At the DFT (PBEsol) level, ScGaZnO4 (space group R3m) shows a lowest optical phonon at the zone centre (negative if imaginary) of 102.5 cm⁻¹. At the revPBE level, an atomically thin sheet of W3Se5S (isotropic in-plane strain of +0.5%) shows a computed smallest direct gap of 1.488 eV. At the DFT-LDA level, Pt2Mo-type VNi2 (-1.5% biaxial strain parallel to (100)) shows a volume of 10.5 Å³/atom. In experiments on unstrained VNi2 (Immm), the volume is 11.57 Å³/atom (diffraction). At the PET-OMat-S (machine-learned potential) level, Ca2FeVO6 (space group P4/mmm) (remark: without LO-TO splitting) shows a highest zone-center phonon frequency of 649 cm-1. At the r2SCAN meta-GGA level, InCu3O2 (space group Pmma) (at 8 GPa) shows a lattice constant a of 7.643 Å, a lattice constant b of 5.655 Å, a lattice constant c of 3.619 Å, a density of 7.166 g/cm³, a mean distance to the nearest neighbour of 1.930 Å and a shortest distance from In to its first shell of neighbours of 2.288 Å. At the DFT-LDA level, GaAlAsSb (space group Pmm2) shows a volume of 25.1 Å³/atom. At the MACE-MPA-0 (machine-learned potential) level, Bi3Sb (space group Pm) (+2.25% uniaxial strain along [001]) shows an energy relative to the unstrained cell of 2.264 meV/atom and a uniaxial stress, positive in tension of 0.898 GPa. According to DFT (PBE), GeTaCSn (space group Pmm2) (at 10 GPa) has a longest distance from Ta to its first shell of neighbours of 2.045 Å and a change in volume of -8.774 %. At the DFT (PBE) level, TaNbN2 (space group Imm2) (ordered Imm2 structure with 58% unlike-atom pairs) shows a lattice constant a of 5.783 Å, a lattice constant b of 8.867 Å, a lattice constant c of 5.119 Å, a density of 11.46 g/cm³ and a mean distance to the nearest neighbour of 2.232 Å. At the PBE+D3(BJ) level, BiAlO3 (space group R3m) shows a volume of 11.2 Å³/atom. At the DFT (PBEsol) level, Hf6AlSiC4 (space group P-6m2) shows a volume of 14.6 Å³/atom. At the BLYP level, GaAlP2 (space group P3m1) (under uniaxial strain of +1.6% in the [0001] direction, other dimensions fixed) shows a hole mass (harmonic mean over directions) of 0.257 m_e.